DFT results

LiCrPO₄ (space group Fdd2); r2SCAN+U+rVV10; largest atomic moment: 3.06 μB; magnetisation: 0.00 T; lead of parallel spins over the best other order: -3 meV per magnetic atom
CsCrCl₄ (space group C2/c); PBE; largest atomic moment: 2.62 μB; magnetisation: 0.17 T; lead of parallel spins over the best other order: 0.0 meV per magnetic atom
rubidium copper trichloride (space group Pbcn); r2SCAN; largest atomic moment: 0.58 μB; magnetisation: 0.00 T; lead of parallel spins over the best other order: -4 meV per magnetic atom
L12 Ni3Pd (space group Pm-3m); r2SCAN; largest atomic moment: 0.88 μB; magnetisation: 0.67 T; size of the spin polarisation at Fermi level: 78 %; lead of parallel spins over the best other order: 95 meV per magnetic atom; vs measured: Ni0.75Pd0.25 (alloy, Fm-3m): saturation moment per atom 0.59 μB
CaFe4B4 (space group P42/n); r2SCAN; largest atomic moment: 1.82 μB; magnetisation: 0.00 T; size of the spin polarisation at Fermi level: 0.0 %; lead of parallel spins over the best other order: -99 meV per magnetic atom
Mn3Fe3Si2 (space group Im-3m); PBE; largest atomic moment: 1.94 μB; magnetisation: 1.46 T; size of the spin polarisation at Fermi level: 26 %; lead of parallel spins over the best other order: 81 meV per magnetic atom
KLaTcO₄ (space group P4/nmm); r2SCAN+rVV10; largest atomic moment: 1.29 μB; magnetisation: 0.00 T; lead of parallel spins over the best other order: -127 meV per magnetic atom
molybdenum ferrite (space group Imma); r2SCAN+U; largest atomic moment: 3.98 μB; magnetisation: 0.14 T; lead of parallel spins over the best other order: -142 meV per magnetic atom; vs measured: Fe2MoO4 (inverse spinel, Fd-3m): saturation moment per atom 0.0257 μB (0 K)